CHGNet 0.3.0+D3(BJ) (machine-learned potential) gives BaH2 (Pnma) (+2.4% axial strain along [100] at fixed cross-section) a total energy per atom referenced to zero strain of 1.004 meV atom⁻¹ and a uniaxial tensile stress (negative in compression) of 0.519 GPa.
WC gives Zr6AlSiC4 (P-6m2) a heat of formation of -0.90 eV per atom.
PBEsol gives PtNi4CuAl6 (Pm) (+1.5% axial strain along [010] at fixed cross-section) an avg. NN distance rNN of 2.501 Å, a minimum first-shell distance around Ni of 2.465 Å and a distance from Ni to its farthest first-shell neighbor of 2.964 Å.
PBEsol gives CaSnMoO6 (P312) (remark: doubtful) a reciprocal of the direction-averaged inverse hole effective mass of 4.050 m_0.
RPBE predicts that a 2D slab of HfSnS2Se2 (remark: doubtful) has a WF of 5.98 eV.
PBEsol predicts that Ag2Mg2CO (R3m) (cell parameters taken from Na2Mg2CO) has a DOS near EF (about ±0.2 eV) of 0.284 states/eV per atom.
PET-OMat-S (machine-learned potential) predicts that Ti2NBr (P-6m2) (under biaxial strain of -1% in the (0001) plane) has a total energy per atom referenced to zero strain of 3.029 meV atom⁻¹ and a ⟨σ∥⟩ (tension positive) of -3.652 GPa.
PBEsol gives HfNiGe (F-43m) (remark: doubtful) a mean clamped-ion dielectric constant of 19.66.
PBE+D3(BJ) predicts that BiS2 (C2/m) (under biaxial strain of +2% in the (001) plane) has a distance from S to its farthest first-shell neighbor of 2.852 Å and an ε⊥ (normal to the (001) plane) of -1.325 %.
r2SCAN+D3(BJ)-ATM gives Nb4As3P (Cm) a DOS near EF (about ±0.4 eV) of 0.240 states/eV per atom.
When unstrained ZrCo3B2 (P6/mmm) is measured, the volume is 10.39 Å³/atom (diffraction). PBE predicts that ZrCo3B2 (P6/mmm) (+2% uniaxial strain along [11-20]) has a volume of 10.4 Å3/atom.
PET-OMat-S (machine-learned potential) gives TaAlN2 (P-6) a lowest zone-center optical phonon frequency (negative if imaginary) of 128.0 cm⁻¹.
PBEsol predicts that CaMgGe2Si2 (R3m) (uniaxial [1-100] strain of -3%) has a lattice parameter a of 3.766 Å, a lattice constant c of 29.73 Å, a mass per unit volume of 3.554 g/cm3, an avg. NN distance rNN of 2.581 Å, a minimum first-shell distance around Ge of 2.444 Å and a distance from Ge to its farthest first-shell neighbor of 2.471 Å.
vdW-DF2 gives MgZn3O4 (P-43m) a conduction-band effective mass of 0.22 m_0.
LDA gives Ru3Ir (Imm2) (+1.6% biaxial strain in the (100) plane, other dimensions held) a calculated band gap of 0.00 eV.
PBE gives Ta5Al2C3 (R-3m) a volume of 13.8 Å3/atom.
LDA gives Bi2FeAlO6 (R3) a conduction-band effective mass of 4.23 m_0.
PBEsol predicts that MgZnSnO4 (Imma) (at 6 GPa) (remark: doubtful) has a reciprocal of the direction-averaged inverse hole effective mass of 1.496 m_0.
optB88-vdW predicts that VCoB2 (I-4m2) (external pressure of 5 GPa) has a DOS near EF (about ±0.2 eV) of 0.493 states/eV per atom.
PBEsol gives Zn2SSe (P3m1) (P3m1 ordered phase, 25% dissimilar pairs) a configurational energy relative to the ordered P3m1 structure containing 38% unlike pairs of -0.135 meV atom⁻¹.
PBE+D3(BJ) gives Li2Be2CSe (P4mm) a bulk elastic modulus of 85 GPa.
r²SCAN predicts that Pb2ZrHfO6 (P4mm) (remark: doubtful: it includes the strain energy of another functional's geometry) has a heat of formation of -2.83 eV per atom.
Experiment gives MgZnO2 (alloy, P63mc) a band gap of 4.5 eV (film). PBE0@PBE gives MgZnO2 (R-3m) a calculated direct band gap of 5.251 eV.
revPBE gives ScI2 (Fm-3m) a DOS near EF (about ±0.2 eV) of 1.833 states/eV per atom and a mean Fermi velocity ⟨vF⟩ of 1.486 10⁵ m/s.
HSE06 predicts that Pb4S3Se (Cmmm) (under biaxial strain of -3% in the (001) plane) (remark: doubtful: it includes the strain energy of another functional's geometry) has a total energy per atom referenced to zero strain of 9.459 meV atom⁻¹.
vdW-DF-C09 predicts that ZrTiO4 (Cmmm) (under biaxial strain of +1% in the (001) plane) (remark: doubtful) has a conduction-band effective mass of 0.87 m_0.
PBE gives Co2PtPdSi2 (P-4m2) (+3% uniaxial strain along [001]) a DOS near EF (about ±0.2 eV) of 0.540 states/eV per atom, a total energy per atom referenced to zero strain of 9.156 meV atom⁻¹ and a uniaxial tensile stress (negative in compression) of 7.032 GPa.
PBE gives Ca5Fe17Ge8 (Amm2) a volume of 16.0 Å3/atom.
PBEsol gives GeSi2N4 (Pm) (under biaxial strain of -3% in the (100) plane) a conduction-band effective mass of 0.44 m_0.
PET-MAD-S 1.6+D3(BJ) (machine-learned potential) predicts that TiSn2SiO8 (P3m1) has a volume of 24.1 Å3/atom.
PBEsol predicts that IrPb (R-3m) has a lowest zone-center optical phonon frequency (negative if imaginary) of 90.74 cm⁻¹.
PBEsol predicts that SrAl2ZrO6 (P4/mmm) has a lowest zone-center optical phonon frequency (negative if imaginary) of -247.0 cm⁻¹.